| formula | space group | case | functional | remark | result | experiment |
|---|---|---|---|---|---|---|
| Al₆AsN₂P₃ | P3m1 | constrained to the Ga₆N₂P₃As lattice | DFT-r2SCAN | doubtful: the gap is so narrow that the bands may be crossed or inverted | calculated band-gap energy 0.04 eV | - |
| Lu₂SbZn | Amm2 | - | DFT-PBEsol | - | resistivity ρ at 300 K 35.9 μΩ-cm | - |
| AgSe₃SrY | Cmcm | - | DFT-r2SCAN | - | calculated direct gap Eg,dir 1.985 eV | - |
| Sc3GeTe2 | Immm | - | DFT-HSE06 | - | Debye temperature derived from elastic moduli 331.6 K | - |
| orthorhombic OPb | - | (100) in-plane biaxial strain of +1% | r2SCAN+rVV10 | - | volume 19.5 Å^3/atom | unstrained OPb (Pbcm): volume = 19.08 Å³/atom (diffraction) |
| P₅Ta₃ | Cmcm | (010) in-plane biaxial strain of +3% | DFT-HSE06 | - | DOS near EF (about ±0.4 eV) 0.397 states/eV per atom; E_strain 19.13 meV/atom; direction-averaged in-plane stress σip (positive for tension) 5.258 GPa | - |
| Bi₂Cs₂O₅ | P1 | - | DFT-r2SCAN | doubtful: this method may have relaxed the cell to another structure than the given one | lowest zone-center optical phonon frequency (negative if imaginary) 47.81 cm⁻¹; mean electronic dielectric constant ε∞ 3.656 | - |
| Li2MgGeS4 | I-4 | - | DFT-r2SCAN | - | volume 20.9 Å^3/atom | - |
| 1T-Se₂Sn | - | +4.5% uniaxial deformation along [11-20] | revM11 | - | calculated band-gap energy 4.96 eV | unstrained Se2Sn (CdI2 type (C6), P-3m1): band gap = 1.0 eV (indirect) |
| C₃Nb₅Ta | Cm | - | DFT-r2SCAN | - | mean nearest-neighbour (NN) distance of niobium for a coordination number of 3 2.194 Å; mean nearest-neighbour (NN) distance of tantalum for a coordination number of 3 2.180 Å | - |
| RuAsSe | P21/c | - | optB88-vdW | - | volume 18.5 Å^3/atom | - |
| Al₃Nb₂Ru | R-3m | - | PET-OMAD-S (machine-learned potential) | - | volume 15.2 Å^3/atom | - |
| AlCuO₆Sn₂ | R3 | - | MACE-MPA-0 (machine-learned potential) | - | heat of formation -1.78 eV atom⁻¹ | - |
| Ag₂Au₃ | C2/m | - | r2SCAN+rVV10 | - | heat of formation -0.06 eV atom⁻¹ | - |
| TiGeO4 | I-4m2 | - | r2SCANh+SOC | - | calculated direct gap Eg,dir 3.950 eV | - |
| BeCuP | F-43m | - | DFT-r2SCAN | - | volume 12.6 Å^3/atom | - |
| AuHfMoZr | F-43m | - | PET-OMat-S (machine-learned potential) | - | volume 19.0 Å^3/atom | - |
| AcHNaSb | P-6m2 | +2% uniaxial deformation along [0001] | DFT-HSE06 | - | mean transverse strain ε_trans -0.249 % | - |
| AlGa₄In₂P₇ | Imm2 | uniaxial ε_[100] = +2%, ε⊥ = 0 | GFN1-xTB (tight binding) | - | E_strain 3.429 meV/atom; uniaxial stress σ (positive in tension) 2.342 GPa | - |
| Ga2TeSe | R3m | - | r2SCAN+D3(BJ) | - | directionally averaged hole effective mass (harmonic mean) 0.272 m_0 | - |
| Al₄Pt₂RhRu | P4mm | - | DFT-PBEsol | - | volume 13.7 Å^3/atom | - |
| InO₄Ta | Cmmm | (001) in-plane biaxial strain of +1.5% | DFT-HSE06 | - | calculated band-gap energy 4.03 eV | - |
| BaTiAs2 | P63/mmc | - | PET-OMat-S (machine-learned potential) | without LO-TO splitting | ω_max(Γ) 237 cm⁻¹ | - |
| Ag2GeTeO6 | R3 | - | DFT-r2SCAN | - | calculated band-gap energy 0.84 eV | - |